We ran DFT (r2SCAN) on the barium strontium hafnium oxide Ba2SrHf3O9 (space group P4/mmm, tetragonal) (remark: doubtful) and found that its hole mass (harmonic mean over directions) is 1.272 m_e.
When the iron sulfide Fe2S3 (space group R-3c, rhombohedral) (-3% strain applied along the [0001] axis) is calculated with DFT (PBEsol), the computed band gap is 0.00 eV.
We ran PET-OMAD-S (machine-learned potential) on a free-standing 2D crystal of ordered Hf0.8Ti0.2Se2 (biaxial in-plane strain ε = +1%) and found that its energy relative to the unstrained cell is 1.647 meV/atom and its mean in-plane stress, positive in tension is 0.673 N/m.
We ran PET-MAD-S 1.6 (machine-learned potential) on CuS (space group P42/mmc) (+3% biaxial strain in the (001) plane, other dimensions held) and found that its energy relative to the unstrained cell is 14.38 meV/atom and its mean in-plane stress, positive in tension is 4.078 GPa.
When In (space group Im-3m, cubic) is calculated with DFT (PBEsol), the density of states within about 0.2 eV of the Fermi level is 0.470 states/eV per atom, the mean Fermi velocity is 14.89 10⁵ m/s, the elastic constant C11 is 41.72 GPa, the elastic constant C12 is 44.97 GPa and the elastic constant C44 is 10.71 GPa.
We ran DFT (PBEsol) on body-centered cubic V (remark: doubtful) and found that its bulk modulus is 199 GPa. As measured, V (Im-3m) has a bulk modulus of 155 GPa (bcc, single crystal, 300 K, adiabatic).
We ran B3LYP on tetragonal GeS2 (space group I-42d, tetragonal) and found that its computed band gap is 3.75 eV. When GeS2 (phase not stated) is measured, the band gap is 3.4 eV.
We ran GW (G0W0 from PBE) on fluorite CdF2 (space group Fm-3m) and found that its computed smallest direct gap is 5.934 eV. Experimentally, it has a smallest direct gap of 8.4 eV.
When the copper nickel indium antimonide Cu3Ni3In2Sb2 (space group Pmm2, orthorhombic) (at the lattice parameters of Pd3Ni3In2Sb2) is calculated with DFT (LDA), the density of states within about 0.2 eV of the Fermi level is 0.394 states/eV per atom.
When ordered ZnS0.5Te0.5 (space group R3m, rhombohedral) is calculated with HSE06@PBE, the computed band gap is 1.04 eV. In experiments on ZnS0.5Te0.5 (alloy), the band gap is 2.36 eV.
When MoRu (space group P-6m2) is calculated with PET-MAD-S 1.6 (machine-learned potential), the volume is 14.6 Å³ per atom.
We ran SevenNet-0 (machine-learned potential) on the magnesium zinc sulfide MgZn5S6 (space group R3, rhombohedral) and found that its volume is 20.7 Å³ per atom.